Simulation summary

| formula | space group | case | functional | remark | result | lab value |
|---|---|---|---|---|---|---|
| Pb2O(SO4) | C2/m | - | HSE06 | - | calculated bandgap 4.30 eV | - |
| LaNiRhGa2 | P4/nmm, No. 129 | (104) face, no spin | r2SCAN | - | surface energy σ 1.41 J m-2 | - |
| Ca7PbZr8(BO3)16 | R-3 | - | PBE0 | - | calculated bandgap 6.22 eV | - |
| Bi15PdV16O64 | Imm2, No. 44 | - | r2SCAN | - | volume 14.2 Å³/atom | - |
| HeHf16 | P3m1, No. 156 | no spin | r2SCAN | - | volume 21.5 Å³/atom | - |
| PbSi4Te4Se | R3m, No. 160 | - | vdW-DF-cx | - | density 5.95 g/cc; energy relative to competing phases 179 meV atom⁻¹ | - |
| Ru5Ir3 | Pmm2, No. 25 | (001) face | r2SCAN | - | surface energy σ 2.74 J m-2 | - |
| La3Ni2Cu3 | Cmcm, No. 63 | species: C | r2SCAN | - | energy given off on taking up solid C 0.42 eV per C atom; first-step carbon uptake by weight of starting material 3.7 % | - |
| MgPd | P4/mmm, No. 123 | - | revTPSS | - | volume 15.6 Å³/atom | MgPd (Pm-3m): volume = 15.78 Å³/atom (diffraction) |
| breyite (calcium metasilicate) | P-1, No. 2 | - | GW (G0W0@r2SCAN) | - | calculated bandgap 7.98 eV | - |
| NbMo2O6 | P4_2nm, No. 102 | - | r2SCAN+U+rVV10 | - | density 5.98 g/cc; energy relative to competing phases 11 meV atom⁻¹ | - |
| TiV2C2 | Immm, No. 71 | (103) face | PBEsol | - | surface energy σ 2.43 J m-2 | - |
| Zn2SnSiN4 | Pmn2_1, No. 31 | - | r2SCAN | - | volume 11.7 Å³/atom | - |
| LuPdAl | P-62m, No. 189 | - | r2SCAN | - | volume 19.0 Å³/atom | - |
| ScZr2In | I4/mmm, No. 139 | - | r2SCAN | - | net magnetic moment μ 0.00 μ_B/atom | - |
| Ga2AlAsSe3 | Cm, No. 8 | neutral point defect Va_Al, Al-rich | r2SCAN | - | formation enthalpy 3.29 eV | - |
| K2SrTh2Mo6O24 | P-1, No. 2 | point defect Sb_Th | the study of a defect (r2SCAN, against HSE06's band edges) | - | defect formation energy E_f (EF at midgap, most favorable chemical potentials) 1.04 eV | - |
| LiSn2P2 | R-3m, No. 166 | - | vdW-DF3-opt2 | - | volume 21.8 Å³/atom | - |
| SrAg3Sb2 | C2/m, No. 12 | no spin | r2SCAN | - | volume 24.7 Å³/atom | - |
| Ag2GeS3 | Cmc2_1, No. 36 | - | an optimally tuned hybrid (PBE-based) | - | SR exact-exchange weight from optimal tuning 27.5 %; Wannier spread Ω of the orbital used for tuning 2.11 Å² | - |
| Zr3AlN | Pm-3m | - | r2SCAN+rVV10 | - | volume 17.6 Å³/atom | - |
| C6Te2F12 | P2_1/c, No. 14 | - | a fit to the RPA's screening (on r2SCAN's bands) | - | screening parameter μ 1.33 Å⁻¹ | - |
| ScAgZn4 | F-43m, No. 216 | - | r2SCAN | - | calculated bandgap 0.00 eV | - |
| Ag5Sn2 | C2/m, No. 12 | - | r2SCAN | - | volume 19.9 Å³/atom | - |
| BeNi7Al16O32 | Cm, No. 8 | - | r2SCAN+U | - | G 67 GPa; Young's modulus 181 GPa | - |
| ZnBe3Te4 | P-43m, No. 215 | (331) face | r2SCAN | - | surface energy σ 0.53 J m-2 | - |
| RbTlO | C2/m, No. 12 | - | HSE06 | - | calculated Eg (direct) 2.55 eV; calculated band gap with SOC 1.97 eV | - |
| Zr3PbC | Cmcm, No. 63 | (130) face | r2SCAN+rVV10 | - | surface energy σ 1.79 J m-2 | - |
| Ho3SbO7 | Cmcm, No. 63 | (011) face | r2SCAN | 4f levels left out | ionization potential (IP) 6.25 eV | - |
| CaMg2Sb2 | P-3m1 | (10-11) surface | r2SCAN | - | surface energy σ 0.46 J m-2 | - |
| Hg2GeSiP4 | I-4, No. 82 | (100) face | r2SCAN | - | surface energy σ 0.77 J m-2 | - |
| CaTi4(PO4)6 | R-3 | - | HSE06 | - | volume 12.9 Å³/atom | - |